formula, symmetry, system, measured, method, remark, result
CuO, P42/mmc, +1% uniaxial strain along [110], unstrained CuO (C2/c): volume 10.13 Å³/atom (diffraction), AM05, -, atomic volume 10.8 Å³ per atom
Pr2Fe2Pt6P, Amm2, -, -, GGA-PBE, -, atomic volume 18.1 Å³ per atom
ordered SrZr0.5Ti0.5O3, "P4mm, #99", -, -, MACE-MPA-0 (machine-learned potential), -, structural energy difference relative to the P4/mmm form -5.77 meV per atom
HfTa2C3, I4/mmm, -, -, MACE-MPA-0 (machine-learned potential), -, heat of formation -0.81 eV atom⁻¹
ReSSe, -, "ultrathin sheet, same cell size and shape as WSSe", -, GGA-PBEsol, -, lowest q = 0 optical phonon frequency ν_opt (minus sign if imaginary) 155.6 cm-1
ordered WS0.75SeTe0.25, "P3m1, #156", external pressure of 1.5 GPa, -, PET-OMat-S+D3(BJ) (machine-learned potential), -, atomic volume 19.1 Å³ per atom
silver aluminum telluride AgAlTe2, "R-3m, #166", same cell size and shape as AuAlTe2, -, PET-MAD-S 1.6 (machine-learned potential), without LO-TO splitting, highest-frequency Γ mode without LO–TO splitting 273 cm-1
ordered AlSe0.75S0.25, "P3m1, #156", -, -, MACE-MPA-0+D3(BJ) (machine-learned potential), -, lowest q = 0 optical phonon frequency ν_opt (minus sign if imaginary) 25.61 cm-1
niobium tungsten molybdenum selenide NbWMo2Se8, "P-6m2, #187", under uniaxial strain of -1.5% in the [1-100] direction, -, GFN1-xTB (tight binding), doubtful: it relaxed to a cell whose proportions differ from the given one's by over 8%, density of states N(E) averaged over approximately E_F ± 0.4 eV 0.345 states/eV per atom; E(ε) − E(0) 1.647 meV per atom; uniaxial normal stress (compression negative) -1.950 GPa
Au2Cu, P-3m1, +1.5% biaxial strain in the (0001) plane, -, GGA-PBE, doubtful, strain perpendicular to the (0001) plane -1.592 %
lead germanide PbGe3, "P-6m2, #187", -, -, MACE-MPA-0 (machine-learned potential), -, "C44 11.24 GPa; Voigt-Reuss-Hill Poisson ratio ν_VRH 0.338; polycrystalline longitudinal sound velocity 3.332 km s⁻¹; speed of sound (shear waves, polycrystal) 1.651 km s⁻¹; Debye temperature (elastic) 182.1 K"
sodium iron fluoride NaFeF3, "Cmcm, #63", ferromagnetic order, -, GGA-PBE, -, heat of formation -2.23 eV atom⁻¹